Formula & Space group & Functional & Result & measured \\
\hline
TiRhPtGa & I-4m2 & r²SCAN & unscreened plasma energy of free electrons 2.66 eV; least unscreened plasma energy over polarisations 1.86 eV; lowest plasmon 13.85 eV; sunlight absorbed by an opaque piece 46 %; daylight through a 10 nm film 15 %; width of hyperbolic range 0.00 eV & - \\
Sc6Ge2SbS3 & C2/m, No. 12 & r²SCAN & unscreened plasma energy of free electrons 3.27 eV; least unscreened plasma energy over polarisations 3.08 eV; lowest plasmon 17.53 eV; sunlight absorbed by an opaque piece 57 %; daylight through a 10 nm film 33 %; width of hyperbolic range 0.00 eV & - \\
Pd6Au5Sb & Immm, No. 71 & r²SCAN & unscreened plasma energy of free electrons 5.05 eV; least unscreened plasma energy over polarisations 4.69 eV; plasmonic quality −ε1/ε2 at 633 nm 0.51; sunlight absorbed by an opaque piece 35 %; daylight through a 10 nm film 29 %; width of hyperbolic range 0.00 eV & - \\
Ba2CuOsO6 & I4/mmm, No. 139 & r2SCAN+U & unscreened plasma energy of free electrons 1.75 eV; least unscreened plasma energy over polarisations 1.23 eV; lowest plasmon 0.92 eV; width of clear window above plasmon 0.99 eV; sunlight absorbed by an opaque piece 77 %; daylight through a 10 nm film 73 % & - \\
CaMgGa2 & Pnma, No. 62 & r²SCAN & unscreened plasma energy of free electrons 3.43 eV; least unscreened plasma energy over polarisations 2.96 eV; lowest plasmon 12.36 eV; sunlight absorbed by an opaque piece 43 %; daylight through a 10 nm film 28 %; width of hyperbolic range 0.00 eV & - \\
TiTaGaC & P6_3mc, No. 186 & r²SCAN & unscreened plasma energy of free electrons 3.69 eV; lowest plasmon 19.40 eV; sunlight absorbed by an opaque piece 48 %; daylight through a 10 nm film 26 %; width of hyperbolic range 0.00 eV; mean interband ε2 from 800 to 2500 nm 27 & - \\
V12Rh3Ga & Pmmm, No. 47 & r²SCAN & unscreened plasma energy of free electrons 2.47 eV; least unscreened plasma energy over polarisations 1.93 eV; lowest plasmon 11.82 eV; plasmonic quality −ε1/ε2 at 633 nm 0.24; sunlight absorbed by an opaque piece 32 %; daylight through a 10 nm film 12 % & - \\
LaSc2Rh & P4/mmm, No. 123 & r²SCAN & unscreened plasma energy of free electrons 4.47 eV; least unscreened plasma energy over polarisations 2.17 eV; lowest plasmon 11.53 eV; plasmonic quality −ε1/ε2 at 633 nm 0.34; sunlight absorbed by an opaque piece 37 %; daylight through a 10 nm film 24 % & - \\
Ca3AuIn2 & P4/mmm, No. 123 & r²SCAN & unscreened plasma energy of free electrons 5.90 eV; least unscreened plasma energy over polarisations 5.80 eV; lowest plasmon 10.96 eV; plasmonic quality −ε1/ε2 at 633 nm 1.2; sunlight absorbed by an opaque piece 30 %; daylight through a 10 nm film 46 % & - \\
Zr2PtGe & P2_1/m, No. 11 & r²SCAN & unscreened plasma energy of free electrons 3.67 eV; least unscreened plasma energy over polarisations 2.94 eV; lowest plasmon 16.47 eV; sunlight absorbed by an opaque piece 47 %; daylight through a 10 nm film 30 %; width of hyperbolic range 0.00 eV & - \\
Mn2CuAl & P4mm, No. 99 & r²SCAN & unscreened plasma energy of free electrons 4.09 eV; least unscreened plasma energy over polarisations 3.48 eV; lowest plasmon 15.80 eV; sunlight absorbed by an opaque piece 43 %; daylight through a 10 nm film 27 %; width of hyperbolic range 0.00 eV & - \\
Y4Ni3Pd & Pm & r²SCAN & unscreened plasma energy of free electrons 3.48 eV; least unscreened plasma energy over polarisations 2.72 eV; lowest plasmon 12.80 eV; plasmonic quality −ε1/ε2 at 633 nm 0.18; sunlight absorbed by an opaque piece 40 %; daylight through a 10 nm film 25 % & - \\
Zr2Co2Ir2ZnIn & P-4m2, No. 115 & r²SCAN & unscreened plasma energy of free electrons 3.72 eV; least unscreened plasma energy over polarisations 3.48 eV; lowest plasmon 14.54 eV; sunlight absorbed by an opaque piece 50 %; daylight through a 10 nm film 22 %; width of hyperbolic range 0.00 eV & - \\
YPdAl4Ge2 & R-3m & r²SCAN & unscreened plasma energy of free electrons 3.74 eV; least unscreened plasma energy over polarisations 2.55 eV; lowest plasmon 15.86 eV; sunlight absorbed by an opaque piece 50 %; daylight through a 10 nm film 17 %; width of hyperbolic range 0.00 eV & - \\
La4Pd2Sn5 & C2/m, No. 12 & r²SCAN & unscreened plasma energy of free electrons 2.81 eV; least unscreened plasma energy over polarisations 1.75 eV; lowest plasmon 12.55 eV; sunlight absorbed by an opaque piece 48 %; daylight through a 10 nm film 26 %; width of hyperbolic range 0.00 eV & - \\
Y6Al2N & Fm-3m, No. 225 & r²SCAN & unscreened plasma energy of free electrons 2.68 eV; lowest plasmon 12.85 eV; plasmonic quality −ε1/ε2 at 633 nm 0.25; sunlight absorbed by an opaque piece 46 %; daylight through a 10 nm film 31 %; mean interband ε2 from 800 to 2500 nm 31 & - \\
La2PdAu2 & C2/m, No. 12 & r²SCAN & unscreened plasma energy of free electrons 3.13 eV; least unscreened plasma energy over polarisations 2.48 eV; lowest plasmon 11.44 eV; plasmonic quality −ε1/ε2 at 633 nm 0.41; sunlight absorbed by an opaque piece 42 %; daylight through a 10 nm film 42 % & - \\
La2Pd2Zn3 & C2/m & r²SCAN & unscreened plasma energy of free electrons 3.55 eV; least unscreened plasma energy over polarisations 2.66 eV; lowest plasmon 11.97 eV; plasmonic quality −ε1/ε2 at 633 nm 0.24; sunlight absorbed by an opaque piece 39 %; daylight through a 10 nm film 25 % & - \\
C54 titanium disilicide & - & r²SCAN & unscreened plasma energy of free electrons 5.32 eV; least unscreened plasma energy over polarisations 5.07 eV; lowest plasmon 19.50 eV; sunlight absorbed by an opaque piece 46 %; daylight through a 10 nm film 23 %; width of hyperbolic range 0.00 eV & plasma energy 4.2 eV (Drude fit to optical constants) \\
CaZr5N6 & C2/m & r²SCAN & unscreened plasma energy of free electrons 5.79 eV; least unscreened plasma energy over polarisations 5.07 eV; lowest plasmon 2.64 eV; width of clear window above plasmon 0.15 eV; plasmonic quality −ε1/ε2 at 633 nm 4.4; sunlight absorbed by an opaque piece 25 % & - \\
SrRu2Al10 & Cmcm, No. 63 & r²SCAN & unscreened plasma energy of free electrons 2.45 eV; least unscreened plasma energy over polarisations 2.30 eV; lowest plasmon 16.29 eV; sunlight absorbed by an opaque piece 44 %; daylight through a 10 nm film 14 %; width of hyperbolic range 0.00 eV & - \\
Ca2Pt2Ga3Sn & Cm, No. 8 & r²SCAN & unscreened plasma energy of free electrons 4.61 eV; least unscreened plasma energy over polarisations 3.94 eV; lowest plasmon 13.33 eV; plasmonic quality −ε1/ε2 at 633 nm 0.09; sunlight absorbed by an opaque piece 41 %; daylight through a 10 nm film 29 % & - \\
AgMnO3 & Im-3, No. 204 & r2SCAN+U & unscreened plasma energy of free electrons 2.83 eV; sunlight absorbed by an opaque piece 66 %; daylight through a 10 nm film 52 %; mean interband ε2 from 800 to 2500 nm 9.2 & - \\
Ti3Fe2Ga & P4/mmm, No. 123 & r²SCAN & unscreened plasma energy of free electrons 3.07 eV; least unscreened plasma energy over polarisations 1.37 eV; lowest plasmon 15.57 eV; sunlight absorbed by an opaque piece 44 %; daylight through a 10 nm film 21 %; width of hyperbolic range 0.00 eV & - \\
Zr2Pt3Zn & P4mm & r²SCAN & unscreened plasma energy of free electrons 3.97 eV; least unscreened plasma energy over polarisations 3.24 eV; lowest plasmon 12.66 eV; sunlight absorbed by an opaque piece 52 %; daylight through a 10 nm film 23 %; width of hyperbolic range 0.00 eV & - \\
ordered HfIn0.8Al0.2 & P4/mmm, No. 123 & r²SCAN & unscreened plasma energy of free electrons 4.79 eV; least unscreened plasma energy over polarisations 2.52 eV; lowest plasmon 14.27 eV; sunlight absorbed by an opaque piece 45 %; daylight through a 10 nm film 27 %; width of hyperbolic range 0.00 eV & - \\
AgTi4S8 & C2/m, No. 12 & r²SCAN & unscreened plasma energy of free electrons 2.20 eV; least unscreened plasma energy over polarisations 1.24 eV; lowest plasmon 0.63 eV; width of clear window above plasmon 0.00 eV; sunlight absorbed by an opaque piece 65 %; daylight through a 10 nm film 41 % & - \\
MgHfTi & Cmcm & r²SCAN & unscreened plasma energy of free electrons 2.77 eV; least unscreened plasma energy over polarisations 2.55 eV; lowest plasmon 14.19 eV; plasmonic quality −ε1/ε2 at 633 nm 0.14; sunlight absorbed by an opaque piece 39 %; daylight through a 10 nm film 17 % & - \\
Sc6Pt13In4 & Im-3m, No. 229 & r²SCAN & unscreened plasma energy of free electrons 2.73 eV; lowest plasmon 11.80 eV; sunlight absorbed by an opaque piece 46 %; daylight through a 10 nm film 19 %; mean interband ε2 from 800 to 2500 nm 33 & - \\
BaAg6In6 & Immm, No. 71 & r²SCAN & unscreened plasma energy of free electrons 4.67 eV; least unscreened plasma energy over polarisations 4.25 eV; lowest plasmon 9.69 eV; plasmonic quality −ε1/ε2 at 633 nm 0.83; sunlight absorbed by an opaque piece 27 %; daylight through a 10 nm film 20 % & - \\
La4Ir2Pd & C2/m, No. 12 & r²SCAN & unscreened plasma energy of free electrons 3.50 eV; least unscreened plasma energy over polarisations 3.33 eV; lowest plasmon 10.64 eV; plasmonic quality −ε1/ε2 at 633 nm 0.05; sunlight absorbed by an opaque piece 49 %; daylight through a 10 nm film 39 % & - \\
Y5ZrRu6 & Immm, No. 71 & r²SCAN & unscreened plasma energy of free electrons 6.08 eV; least unscreened plasma energy over polarisations 5.79 eV; lowest plasmon 11.71 eV; plasmonic quality −ε1/ε2 at 633 nm 0.01; sunlight absorbed by an opaque piece 42 %; daylight through a 10 nm film 36 % & - \\